LaScO3 (R-3), on the lattice of LaLuO3 / DFT-HSE06 / calculated band gap 5.4 eV [experimental value: unstrained LaScO3 (Pnma): band gap = 6.0 eV (onset of optical conductivity)]
Pb₂MgS₃ (P3̄m1), keeping the Pb₂CdS₃ lattice / DFT-r2SCAN / calculated band gap 1.0 eV
AuAg (R3̄m) / DFT-HSE06 / calculated band gap 0.0 eV
WReS₄ (P6̄m2) / rVV10 / calculated band gap 0.0 eV
Mg₂SiTe₄ (I4̄2m) / DFT (LDA) / calculated band gap 1.5 eV
PbBi2HfO6 (R3) / HSEsol / calculated band gap 3.2 eV
ScTi₅ (P6̄2m), keeping the ScZr₅ lattice / DFT-r2SCAN / calculated band gap 0.0 eV
dhcp Pd (P6₃/mmc) / r²SCAN+rVV10 / calculated band gap 0.0 eV [experimental value: Pd (Fm-3m): band gap = 0 eV (a metal, no gap)]
BiGaO₃ (Cm) / MGGAC / calculated band gap 2.8 eV
SrMgGe (Pnma) / DFT-HSE06 / calculated band gap 0.4 eV
CaMgTl₂I₆ (Pm) / DD-RSH-CAM / calculated band gap 4.1 eV
YC₂ (P6/mmm) / DFT-HSE06 / calculated band gap 0.0 eV [experimental value: YC2 (I4/mmm): band gap = 0 eV (a metal, no gap)]